Computed values

Compound, Symmetry, Case, Functional, Remark, Computed band gap [eV], experiment
monoclinic ordered Sn₀.₂Si₀.₈C, Cm, -, revPBE, -, 0.77, -
(112̄0)-oriented rhombohedral ordered Sr₀.₅Ca₀.₅F₂ surface, R3̄m, 4.0 Å film, HSE06@PBE, -, 7.91, -
rhombohedral BiSbSeTe₂, R3m, "freestanding sheet, 2 layers", HSE06, -, 0.66, -
Ag, Fm-3m, "(001) surface, 8.1 Å film", LDA (VWN), -, 0.00, "bulk Ag (Fm-3m): band gap = 0 eV (a metal, no gap)"
(1 1 0)-oriented chalcopyrite magnesium silicon nitride surface, I4̄2d, 4.9 Å film, PBEsol, -, 2.01, "bulk MgSiN2 (wurtzite-type superstructure, orthorhombic, Pna21): band gap = 5.6 eV (powder, X-ray absorption and emission spectroscopy)"
monoclinic AlTaO₄ (aluminum tantalate), C2/m, "(0 0 1) surface, 6.2 Å film", PBE, -, 4.36, -
Sc2O3, R-3c, -, PBE, -, 4.20, Sc2O3 (Ia-3): band gap = 5.7 eV
orthorhombic ordered CsSn₀.₅Ge₀.₅Br₁.₅Cl₁.₅, Pmmm, -, HSE06, -, 0.48, -
(0001)-oriented rhombohedral VAlO₃ surface, R3̄, 9.1 Å film, PBEsol, -, 0.00, -
(112̄0)-oriented hexagonal AgIn surface, P6̄m2, 9.5 Å film, PBE, -, 0.00, -
rock-salt SnTe, Fm-3m, -, HSE06, -, 0.36, band gap = 0.3 eV (0 K)
ellisite (Tl₃AsS₃), -, -, HSE06@PBE, -, 1.79, -
monoclinic ordered InP₀.₂₅As₀.₇₅, Cm, -, optB88-vdW, -, 0.00, -
ordered GeTe₀.₂₅Se₀.₇₅, -, freestanding sheet, PBE0@PBE, -, 2.06, -
(112̄0)-oriented hexagonal NaSnN surface, P6₃mc, 8.3 Å film, HSE06@PBE, -, 1.20, -
(112̄0)-oriented trigonal ordered Si₀.₅Ge₀.₅ surface, P3m1, "7.8 Å film, hydrogen-capped", PBE, -, 1.22, "Si0.5Ge0.5 (alloy, amorphous): optical gap = 1.43 eV (film, hydrogenated a-Si,Ge:H, about 50 at.% Ge, magnetron sputtered, Tauc plot)"
cubic NaBaIn₃P₄, P4̄3m, -, HSE06, "doubtful: the step to a band edge, which was taken from another method's bands, may not hold here", 0.50, -
HInO2, Pmn21, -, PBEsol, -, 2.03, "optical gap = 3.7 eV (at an unstated temperature, by diffuse reflectance, on a powder)"
(0 1 0)-oriented orthorhombic HfSnO₄ surface, Cmmm, 13.8 Å film, PBE, -, 1.72, -
(101̄0)-oriented trigonal Ti₂InN₃ surface, P3̄m1, 8.0 Å film, PBE, -, 0.00, -
GeSiO4, C2221, "(110) surface, 15.2 Å film", HSE06@PBE, -, 5.99, -
(101̄0)-oriented Fe2P-type Pt₂Ge surface, -, 17.6 Å film, PBEsol, -, 0.00, -
(0001)-oriented beta-silicon nitride surface, -, 4.4 Å film, HSE06@PBE, -, 2.62, bulk Si3N4 (amorphous): band gap = 5.0 eV (stoichiometric)
(112̄0)-oriented rhombohedral ordered In₀.₈Al₀.₂P₀.₆Sb₀.₄ surface, R3m, 8.6 Å film, LDA, -, 0.99, -